Calculated properties

[PBEsol] Ru3Si (Fm-3m, No. 225): lattice parameter a = 5.963 Å, density = 10.38 g/cm3, nearest-neighbor distance averaged over all atoms = 2.582 Å
[r²SCAN] Ca2Pd3AgGa4 (P-4m2, No. 115), (001) in-plane biaxial strain of -1%: lattice parameter a = 4.149 Å, c-axis lattice parameter = 11.05 Å, density = 6.862 g/cm3, nearest-neighbor distance averaged over all atoms = 2.660 Å, shortest Ga–neighbor distance in the first coordination shell = 2.500 Å, first-shell Ga bond distance (max.) = 2.578 Å
[r²SCAN] CdMnTe2 (Cm, No. 8), (001) in-plane biaxial strain of -2%: lattice parameter a = 7.705 Å, length of lattice vector b = 4.484 Å, c-axis lattice parameter = 7.988 Å, density = 5.368 g/cm3, nearest-neighbor distance averaged over all atoms = 2.744 Å, shortest Te–neighbor distance in the first coordination shell = 2.723 Å
[r²SCAN] Hg2SeTe (P-4m2, No. 115), P-4m2 ordering, 67% unlike pairs: lattice parameter a = 4.526 Å, c-axis lattice parameter = 12.72 Å, density = 7.744 g/cm3, nearest-neighbor distance averaged over all atoms = 2.740 Å
[r2SCAN+rVV10] Hf4SnS4Se6 (P3m1, No. 156), uniaxial [1-100] strain of +2%: lattice parameter a = 3.766 Å, c-axis lattice parameter = 30.35 Å, density = 6.468 g/cm3, nearest-neighbor distance averaged over all atoms = 2.615 Å, shortest Hf–neighbor distance in the first coordination shell = 2.546 Å, first-shell Hf bond distance (max.) = 2.692 Å
[r²SCAN] Sr3Pd7Cu2 (R-3m, No. 166), at 2.5 GPa: lattice parameter a = 5.457 Å, c-axis lattice parameter = 25.65 Å, density = 8.545 g/cm3, nearest-neighbor distance averaged over all atoms = 2.723 Å, average distance from the Pd site to its first coordination shell = 2.693 Å
[r²SCAN] HgZn3STe3 (R3m, No. 160): lattice parameter a = 4.277 Å, c-axis lattice parameter = 42.19 Å, density = 6.050 g/cm3, nearest-neighbor distance averaged over all atoms = 2.561 Å, shortest Zn–neighbor distance in the first coordination shell = 2.325 Å, first-shell Zn bond distance (max.) = 2.632 Å
[PBEsol] YAgSe2 (P-421m, No. 113): lattice parameter a = 6.623 Å, c-axis lattice parameter = 4.280 Å, density = 6.274 g/cm3, nearest-neighbor distance averaged over all atoms = 2.716 Å; vs expt.: YAgSe2 (orthorhombic, AgErSe2 type, P212121): density 5.79 g/cm³ (X-ray density)
[r²SCAN] TiWAlC (P-6m2), +0.5% uniaxial strain along [1-100]: lattice parameter a = 3.020 Å, c-axis lattice parameter = 13.62 Å, density = 8.382 g/cm3, nearest-neighbor distance averaged over all atoms = 2.280 Å, shortest W–neighbor distance in the first coordination shell = 2.126 Å, first-shell W bond distance (max.) = 2.130 Å
[HSE06+D3] thiourea (CH4N2S) (Pnma, No. 62), at 2 GPa: lattice parameter a = 6.996 Å, length of lattice vector b = 8.194 Å, c-axis lattice parameter = 5.295 Å, density = 1.665 g/cm3, nearest-neighbor distance averaged over all atoms = 1.138 Å, shortest C–neighbor distance in the first coordination shell = 1.326 Å; vs expt.: CH4N2S (Pnma): a = 7.657, b = 8.588, c = 5.485 Å (diffraction, on the paper's own axes)
[r2SCAN+D3(BJ)] Nb2WS2Se4 (P3m1): lattice parameter a = 3.350 Å, c-axis lattice parameter = 19.62 Å, density = 6.528 g/cm3, nearest-neighbor distance averaged over all atoms = 2.533 Å
[PBEsol] Pt3PdNi4 (Pmm2): lattice parameter a = 2.667 Å, length of lattice vector b = 3.604 Å, c-axis lattice parameter = 10.70 Å, density = 14.97 g/cm3, nearest-neighbor distance averaged over all atoms = 2.519 Å
[r2SCAN+rVV10] TiMo3S2Te6 (P3m1), at 4.5 GPa: lattice parameter a = 3.413 Å, c-axis lattice parameter = 26.17 Å, density = 7.333 g/cm3, nearest-neighbor distance averaged over all atoms = 2.614 Å, shortest Te–neighbor distance in the first coordination shell = 2.686 Å, first-shell Te bond distance (max.) = 2.715 Å
[r²SCAN] bismuth tetroxide (BiO2) (P42/mnm, No. 136), initial structure: rutile: lattice parameter a = 5.112 Å, c-axis lattice parameter = 3.539 Å, density = 8.653 g/cm3, nearest-neighbor distance averaged over all atoms = 2.224 Å, min. NN distance for Bi = 2.224 Å
[r²SCAN] PdNi2InSb (P3m1, No. 156): lattice parameter a = 4.200 Å, c-axis lattice parameter = 5.351 Å, density = 9.350 g/cm3, nearest-neighbor distance averaged over all atoms = 2.559 Å
[PBEsol] Rb2PbCl4 (C2/m, No. 12): lattice parameter a = 13.21 Å, length of lattice vector b = 4.288 Å, c-axis lattice parameter = 8.759 Å, density = 3.886 g/cm3, nearest-neighbor distance averaged over all atoms = 2.987 Å, interaxial angle β in the conventional cell = 116.5 degrees
[r²SCAN] LaFeSi3 (I4mm, No. 107), uniaxial [110] strain of -4.5%: lattice parameter a = 4.089 Å, c-axis lattice parameter = 9.884 Å, density = 5.616 g/cm3, nearest-neighbor distance averaged over all atoms = 2.395 Å, shortest Fe–neighbor distance in the first coordination shell = 2.267 Å, first-shell Fe bond distance (max.) = 2.271 Å
[HSE06+D3] C7H8N4S (P21, No. 4), (001) in-plane biaxial strain of -3%: lattice parameter a = 4.280 Å, length of lattice vector b = 5.153 Å, c-axis lattice parameter = 17.73 Å, density = 1.534 g/cm3, nearest-neighbor distance averaged over all atoms = 1.187 Å, shortest H–neighbor distance in the first coordination shell = 1.024 Å
[r²SCAN] TaPt2S4Te2 (C2/m, No. 12), (001) in-plane biaxial strain of +4.5%: lattice parameter a = 19.51 Å, length of lattice vector b = 3.782 Å, c-axis lattice parameter = 6.090 Å, density = 7.084 g/cm3, nearest-neighbor distance averaged over all atoms = 2.509 Å, shortest S–neighbor distance in the first coordination shell = 2.413 Å
[r²SCAN] AuVS2 (R-3m, No. 166), at 15 GPa: lattice parameter a = 3.051 Å, c-axis lattice parameter = 22.46 Å, density = 8.587 g/cm3, nearest-neighbor distance averaged over all atoms = 2.284 Å, shortest V–neighbor distance in the first coordination shell = 2.280 Å, first-shell V bond distance (max.) = 2.280 Å
[HSE06] Cu3VSe2Te2 (Cmm2, No. 35), ordered variant in P1: lattice parameter a = 8.227 Å, length of lattice vector b = 8.227 Å, c-axis lattice parameter = 5.822 Å, density = 5.523 g/cm3, nearest-neighbor distance averaged over all atoms = 2.409 Å
[r²SCAN] Mn2Au4Cu3 (C2/m): lattice parameter a = 8.643 Å, length of lattice vector b = 3.950 Å, c-axis lattice parameter = 8.293 Å, density = 13.39 g/cm3, nearest-neighbor distance averaged over all atoms = 2.684 Å, interaxial angle β in the conventional cell = 107.5 degrees
[r²SCAN] Nb2BiS6 (C2/m, No. 12), (001) in-plane biaxial strain of -1.5%: lattice parameter a = 11.43 Å, length of lattice vector b = 4.754 Å, c-axis lattice parameter = 8.434 Å, density = 4.676 g/cm3, nearest-neighbor distance averaged over all atoms = 2.447 Å, shortest Nb–neighbor distance in the first coordination shell = 2.382 Å
[PBEsol] HgGeTe (C2/m, No. 12) (remark: doubtful): lattice parameter a = 19.68 Å
[rev-vdW-DF2] TaSn2SSe5 (P3m1, No. 156): lattice parameter a = 3.706 Å, c-axis lattice parameter = 18.33 Å, density = 6.436 g/cm3, nearest-neighbor distance averaged over all atoms = 2.664 Å
[r²SCAN] Ga4NAs2P (R3m, No. 160), at 7.5 GPa: lattice parameter a = 3.690 Å, c-axis lattice parameter = 36.35 Å, density = 5.506 g/cm3, nearest-neighbor distance averaged over all atoms = 2.197 Å, shortest As–neighbor distance in the first coordination shell = 2.320 Å, first-shell As bond distance (max.) = 2.382 Å
[PBEsol] FeCo6Pd (Pmm2): lattice parameter a = 2.525 Å, length of lattice vector b = 8.106 Å, c-axis lattice parameter = 4.346 Å, density = 9.629 g/cm3, nearest-neighbor distance averaged over all atoms = 2.442 Å
[rev-vdW-DF2] VReSe2Te2 (P-6m2, No. 187): lattice parameter a = 3.480 Å, c-axis lattice parameter = 13.06 Å, density = 7.878 g/cm3, nearest-neighbor distance averaged over all atoms = 2.609 Å
[HSE06] MgBi2O4 (C2/m, No. 12), at 1.5 GPa: lattice parameter a = 11.31 Å, length of lattice vector b = 3.257 Å, c-axis lattice parameter = 6.468 Å, density = 8.471 g/cm3, nearest-neighbor distance averaged over all atoms = 2.136 Å, shortest O–neighbor distance in the first coordination shell = 2.029 Å
[r²SCAN] Y2Ni6AlTl3 (C2/m): lattice parameter a = 10.19 Å, length of lattice vector b = 8.362 Å, c-axis lattice parameter = 5.635 Å, density = 9.497 g/cm3, nearest-neighbor distance averaged over all atoms = 2.541 Å, interaxial angle β in the conventional cell = 121.6 degrees
[r²SCAN] Mn3AuN (P-4m2): lattice parameter a = 4.074 Å, c-axis lattice parameter = 3.965 Å, density = 9.480 g/cm3, nearest-neighbor distance averaged over all atoms = 2.169 Å, shortest Au–neighbor distance in the first coordination shell = 2.802 Å, first-shell Au bond distance (max.) = 2.884 Å
[r²SCAN] SrCaMg2Zn2Ge4 (C222), +1% uniaxial strain along [001]: lattice parameter a = 6.136 Å, length of lattice vector b = 11.09 Å, c-axis lattice parameter = 6.223 Å, density = 4.685 g/cm3, nearest-neighbor distance averaged over all atoms = 2.738 Å, shortest Ca–neighbor distance in the first coordination shell = 3.319 Å